Computed values

| compound | space group | system | measured | theory | remark | result |
|---|---|---|---|---|---|---|
| lithium indium oxide | P63/mmc | - | - | GW (G0W0 from PBE) | - | theoretical smallest direct gap 3.405 eV |
| zinc-blende gallium bismuthide | - | - | - | DFT-LDA | - | Poisson's ratio from the Hill-averaged bulk and shear moduli 0.287; isotropic aggregate VP 3.181 km s⁻¹; speed of sound (shear waves, polycrystal) 1.740 km s⁻¹; Debye temperature from elastic constants 184.3 K |
| Au10InBi | C2 | -1% biaxial strain in the (100) plane | - | GGA-PBEsol | - | length of lattice vector a 10.22 Å; length of lattice vector b 4.982 Å; lattice parameter c 9.015 Å; crystallographic density Dx 17.40 g/cm³; ⟨dNN⟩ 2.863 Å; smallest first-neighbour distance of indium 2.866 Å |
| Na3SSe5Y3 | Cm | - | - | GGA-PBEsol | - | lowest zone-centre optic mode frequency (negative when imaginary) 80.52 cm^-1; average high-frequency dielectric constant 6.075; n_avg (long-wavelength limit, mean over directions) 2.465 |
| AlIn3O6 | R3 | - | - | GGA-PBE | - | ΔHf -1.87 eV per atom |
| GePbSSe | Amm2 | - | - | MACE-MPA-0 (machine-learned potential) | doubtful: it includes the strain energy of another functional's geometry | ΔHf -0.26 eV per atom |
| LaTaO4 | P-4m2 | - | - | HSEsol | - | theoretical energy band gap 3.45 eV |
| Fe2O14Sr5V3 | P-3m1 | - | - | PBE+U | - | theoretical lowest unoccupied minus highest occupied band energy on the Brillouin-zone sampling grid (can exceed the band gap, 0 if smaller than 0.1 eV) 1.56 eV |
| L12 yttrium trialuminide | - | - | - | GGA-PBEsol | - | cell volume per atom 18.8 Å³ per atom |
| Ge2Bi2Te5 | R3m | -1% biaxial strain in the (0001) plane | - | rev-vdW-DF2 | - | cell volume per atom 31.5 Å³ per atom |
| Ba2BiNbO6 | Pmm2 | - | - | GGA-PBEsol | - | ΔHf -2.49 eV per atom |
| quartz-type gallium phosphate | - | - | volume = 12.74 Å³/atom (293 K, diffraction) | PET-OMat-S (machine-learned potential) | - | cell volume per atom 13.6 Å³ per atom |
| orthorhombic cesium lead bromide | - | - | - | PBE0 | - | theoretical energy band gap 4.42 eV |
| Al2AsSb | C222 | -1.5% uniaxial strain along [100] | - | LAK | - | theoretical energy band gap 1.70 eV |
| C2SiTi | Cm | - | - | AM05 | - | theoretical energy band gap 0.95 eV |
| Cu4Pt | Immm | - | - | EAM (force field) | doubtful: it relaxed to a cell whose proportions differ from the given one's by over 8% | polycrystalline shear modulus in the Voigt-Reuss-Hill approximation 50.33 GPa; E_VRH 135.1 GPa |
| GaNbO7Sr3 | I4mm | - | - | PBE+rVV10L | doubtful: it includes the strain energy of another functional's geometry | ΔHf -2.70 eV per atom |
| YAlO3 | R32 | -3% uniaxial strain along [0001] | - | GGA-PBEsol | - | electron band mass 0.48 m0 |
| CrHfN2 | P-6m2 | - | - | PET-OMat-S (machine-learned potential) | - | cell volume per atom 9.9 Å³ per atom |
| GeN2OSi | Cm | uniaxial strain ε = -0.5% along [100] | - | HSE06@PBE | - | theoretical smallest direct gap 4.940 eV |
| Na2Sb2Se3Te | Pm | - | - | PBE+D3(BJ) | - | cell volume per atom 26.8 Å³ per atom |
| CdMgO4Zn2 | P3m1 | - | - | PBEsol+D3(BJ) | - | theoretical energy band gap 0.35 eV |
| LiAlTi2O6 | P4/mmm | - | - | GGA-PBEsol | - | theoretical energy band gap 0.78 eV |
| FeNiPdPt | Pmmm | uniaxial strain ε = +2% along [010] | - | GGA-PBEsol | - | cell volume per atom 13.2 Å³ per atom |
| NbSnTe6Ti | Cm | - | - | r²SCAN | doubtful: it includes the strain energy of another functional's geometry | ΔHf -0.45 eV per atom |
| CoNi3Si2 | Pmc21 | - | - | DFT-LDA | - | density of states N(E) averaged over approximately EF ± 0.4 eV 0.493 states/eV per atom |
| wurtzite boron phosphide | - | under biaxial strain of +1% in the (0001) plane, other dimensions fixed | - | GGA-PBE | - | direction-averaged hole mass mh (harmonic mean) 0.358 m0; total energy per atom referenced to zero strain 2.858 meV per atom; average in-plane stress (σxx + σyy)/2 (tensile > 0) 4.406 GPa |
| eskolaite (chromia) | - | +2% biaxial strain parallel to (10-10) | - | r²SCAN | - | net spin moment 0.00 μB per atom |
| ClCsGeI2 | P4/mmm | - | - | GGA-PBEsol | doubtful: the gap is so narrow that the bands may be inverted | direction-averaged hole mass mh (harmonic mean) 0.030 m0 |
| Ge4Si3Ta | P-43m | - | - | GGA-PBE | - | bulk modulus 70 GPa |
| TaTiW2 | Pmmm | - | - | SCAN | - | density of states N(E) averaged over approximately EF ± 0.2 eV 1.118 states/eV per atom; mean carrier speed at the Fermi energy 4.824 10⁵ m/s |
| H8Li3N4Na | I-4 | - | - | GGA-PBEsol | - | ΔHf -0.54 eV per atom |